DFT results

tetragonal CsPb₂Br₅ (I4/mcm) was studied in DFT-HSE06, where its calculated smallest direct gap equals 4.23 eV.
Within HSE06 with spin-orbit coupling, orthorhombic I (r2SCAN+rVV10 optimized structure) is found to have a calculated smallest direct gap of 1.81 eV. Measurements on it find a band gap of 1.3 eV.
Within revPBE, tetragonal KN₃ is found to have a calculated smallest direct gap of 4.20 eV.
orthorhombic HoFeO₃ (Pnma) was studied in r²SCAN+D4 (remark: 4f levels left out), where its calculated smallest direct gap equals 1.63 eV. Experimentally, it has a band gap of 2.07 eV (orthorhombic GdFeO3-type perovskite, powder, 300 K, UV-Vis-NIR absorption).
scheelite LiYF₄ (using the r²SCAN-relaxed structure) was studied in HLE17, where its calculated smallest direct gap equals 9.04 eV. In the lab, it shows a band gap of 10.0 eV (scheelite).
Within B3LYP, CsIO3 (R3m) (on the r2SCAN structure) is found to have a calculated smallest direct gap of 4.69 eV. In the lab, CsIO3 (R3m) shows a band gap of 4.2 eV (powder).
skutterudite CeOs₄P₁₂ was studied in PBE0, where its calculated smallest direct gap equals 0.85 eV. As measured, it has an optical gap of 0.3 eV (filled skutterudite, optical).
monoclinic Pb₃Bi(PO₄)₃ (Cc) was studied in HSE06+D3, where its calculated smallest direct gap equals 5.18 eV.
Within r²SCAN+D3, rock-salt BaS (Fm3̄m) is found to have a calculated smallest direct gap of 2.66 eV. Experimentally, it has a smallest direct gap of 3.94 eV (NaCl type, single crystal, 2 K, direct gap at X point).
Within DFT-HSE06, triclinic Ba₆Al₄(B₆O₁₃)(B₆O₁₄)(BO₃)₂ (P1̄) is found to have a calculated smallest direct gap of 6.25 eV.
Within vdW-DF2, spinel CdCr₂S₄ is found to have a calculated smallest direct gap of 1.00 eV.
CuN3 (I41/a) was studied in r²SCAN-L, where its calculated smallest direct gap equals 1.45 eV. When it is measured, the band gap is 4.17 eV.
Within r²SCAN+rVV10, perovskite NdScO₃ (remark: 4f levels left out) is found to have a calculated smallest direct gap of 4.93 eV. Measurements on NdScO3 (Pnma) find a band gap of 5.52 eV (film, ellipsometry).
Tl2Te3 (Cc) was studied in DFT-HSE06, where its calculated smallest direct gap equals 1.23 eV. Experiment gives Tl2Te3 (C2/c) a band gap of 0.68 eV.
Within HSE06, corrected for spin-orbit coupling, Tl4PbTe3 (I4/mcm) is found to have a calculated smallest direct gap of 0.08 eV. In experiments on it, the band gap is 0.19 eV (tetragonal, single crystal, ellipsometry / UV-vis diffuse reflectance).
monoclinic Tl₂CeP₂S₇ (P2₁/c) (r2SCAN+rVV10 optimized structure) was studied in mBJ, where its calculated smallest direct gap equals 1.20 eV.
Within r²SCAN0, sillenite Bi₁₂TiO₂₀ is found to have a calculated smallest direct gap of 5.04 eV.
cubic perovskite BaZrO₃ was studied in vdW-DF3-opt2, where its calculated smallest direct gap equals 3.42 eV. Experiment gives it a smallest direct gap of 5.3 eV (cubic perovskite, Γ-Γ).
Within G0W0@HSE06, zinc-blende GaSb (r2SCAN+rVV10 optimized structure) is found to have a calculated smallest direct gap of 1.08 eV. When GaSb (F-43m) is measured, the band gap is 0.73 eV (298 K).
Within r²SCANh, trigonal Cs₃Bi₂I₆Cl₃ (P3̄m1) is found to have a calculated smallest direct gap of 2.91 eV. Experimentally, it has an optical gap of 2.07 eV.
monoclinic CsSbSe₂ (P2₁/c) (r2SCAN+rVV10 optimized structure) was studied in r²SCAN0, where its calculated smallest direct gap equals 3.03 eV.
SrMgF4 (P21) (on the r2SCAN structure) was studied in HSE06 with spin-orbit coupling, where its calculated smallest direct gap equals 9.09 eV.
Within B3LYP, monoclinic Al₂Mo₃O₁₂ is found to have a calculated smallest direct gap of 5.64 eV.
Within DFT (LDA), Tl6SeI4 (P4/mnc) is found to have a calculated smallest direct gap of 1.01 eV. As measured, it has a band gap of 1.86 eV.
monoclinic NaSbS₂ was studied in r²SCAN0, where its calculated smallest direct gap equals 2.45 eV. Measurements on NaSbS2 (alloy, Fm-3m) find a smallest direct gap of 2.0 eV (film, optical absorption).
rhombohedral ReCl₃ (R3̄m) was studied in r²SCAN+D3, where its calculated smallest direct gap equals 1.06 eV.
Within BEEF-vdW, monoclinic TlAsS₂ (P2₁/c) is found to have a calculated smallest direct gap of 1.86 eV. Experiment gives TlAsS2 (P21/c) a band gap of 1.8 eV (lorandite).
orthorhombic NaIn(TeO₃)₂ (Pbca) was studied in r²SCANh, where its calculated smallest direct gap equals 4.31 eV.
monoclinic YCl₃ (C2/m) was studied in B3LYP (remark: it relaxed far from the starting structure), where its calculated smallest direct gap equals 6.86 eV.
Within HISS, zinc-blende AlP (F4̄3m) (using the r²SCAN-relaxed structure) is found to have a calculated smallest direct gap of 4.72 eV. In experiments on it, the smallest direct gap is 3.63 eV (zincblende, 4 K, optical).
Ag4V2O7 (Pbca) was studied in DFT (LDA) (remark: it relaxed far from the starting structure), where its calculated smallest direct gap equals 0.87 eV.
ZnCr2O4 (Fd-3m) (on the r2SCAN+U structure) was studied in G0W0@r²SCAN+U, where its calculated smallest direct gap equals 4.27 eV.